Calculated properties

We ran HSE06 on LaTh2NbO8 [I-42m] and found that its theoretical E_gap is 5.2 eV. When monoclinic H4Si3O4 [P21/c, monoclinic] is calculated with r2SCAN+D4, the enthalpy of formation is -1.6 eV per atom. We ran HSE06 on tetragonal LiCd2AlTe4 [I-42m, tetragonal] and found that its net magnetization is 0.0 Bohr magnetons per atom. We ran r2SCAN+rVV10 on orthorhombic BiIn2O3F3 [P21212, orthorhombic] and found that its volume per atom is 13 Å3/atom. We ran r²SCAN on the (0001) surface of hexagonal MnTiW4Se12 [P-6, hexagonal] and found that its specific surface energy is 0.0 J/m². When orthorhombic Ca2GeO4 [Pbca, orthorhombic] is calculated with r²SCAN, the enthalpy of formation is -2.7 eV per atom. We ran an optimally tuned hybrid with spin-orbit coupling on Be2GaPN4 [Pmn21] and found that its theoretical E_gap is 6.9 eV. We ran r²SCAN on Lu2VSi3 [P63/mmc] and found that its volume per atom is 17 Å3/atom. When monoclinic YZr2Ta3C6 [C2/m, monoclinic] is calculated with r²SCAN, the crystallographic density D_x is 9.93 g/cm³, the E_hull (compound itself excluded from the hull) is 6 meV per atom, the cohesive energy per atom is 7.87 eV per atom and the DOS at the Fermi level is 0.24 per eV per atom. We ran r²SCAN on MgNiGe2O6 [C2/c] and found that its crystallographic density D_x is 5.00 g/cm³, its E_hull (compound itself excluded from the hull) is 16 meV per atom and its cohesive energy per atom is 5.08 eV per atom. We ran HSE06+D3 on orthorhombic ordered W0.5Mo0.5Se2 [Pmma, orthorhombic] and found that its volume per atom is 19 Å3/atom. We ran r²SCAN on the (001) surface of Ti4AlGeSi6 [P-1] (remark: on (001), next to Ge, Si and Ti) and found that its DFT-r2SCAN reaction barrier for N2 dissociation starting from the free molecule and clean surface is 0.33 eV. When Zr2TaSi [P42/n] is calculated with r²SCAN, the volume per atom is 19 Å3/atom. When rhombohedral Ba2NiTiO6 [R3m, rhombohedral] is calculated with r²SCAN, the modulus of rigidity (G) is 72 GPa and the Young's modulus of elasticity is 183 GPa. We ran r2SCAN+rVV10 on monoclinic CoTa2Te6 [C2/m, monoclinic] and found that its crystallographic density D_x is 8.05 g/cm³, its cohesive energy per atom is 4.33 eV per atom and its DOS at the Fermi level is 0.211 per eV per atom. When CsTi12B6O6N6 [P-62m] is calculated with r2SCAN+rVV10, the E_hull (compound itself excluded from the hull) is 36 meV per atom and the DOS at the Fermi level is 0.22 per eV per atom. We ran G0W0 with spin-orbit coupling on Hg2GeTe4 [I-4] and found that its theoretical E_gap is 0.6 eV. As measured, Hg2GeTe4 (I-4) has a band gap of 0.4 eV (polycrystal, Goldsmid-Sharp estimate from the measured Seebeck maximum). When monoclinic BaPdPt2 [Cm, monoclinic] is calculated with r²SCAN, the enthalpy of formation is -0.7 eV per atom. We ran an estimate of Ce³⁺'s light (r2SCAN+U ΔSCF and a learned potential's force constants, scaled to measurement) on triclinic ordered LiSr0.75Ca0.25Ga0.75Al0.25N2 [P-1, triclinic] and found that its est. Ce(III) 5d-to-4f transition energy in emission is 1.62 eV. When the (10-1) surface of monoclinic Li6BiTaO8 [P2, monoclinic] is calculated with r²SCAN, the specific surface energy is 0.8 J/m². When tetragonal PrFeSi [P4/nmm, tetragonal] is calculated with r²SCAN, the crystallographic density D_x is 6.20 g/cm³, the E_hull (compound itself excluded from the hull) is 70 meV per atom and the DOS at the Fermi level is 0.68 per eV per atom. We ran r²SCAN on the (11-20) surface of Cu2S [P-31c] (remark: perhaps lowered by a distortion) and found that its specific surface energy is 0.1 J/m². When cubic Yb4As3 is calculated with r²SCAN, the enthalpy of formation is -1.5 eV per atom. When monoclinic Sc2Hf3N6 [C2/m, monoclinic] is calculated with r²SCAN, the enthalpy of formation is -2.0 eV per atom.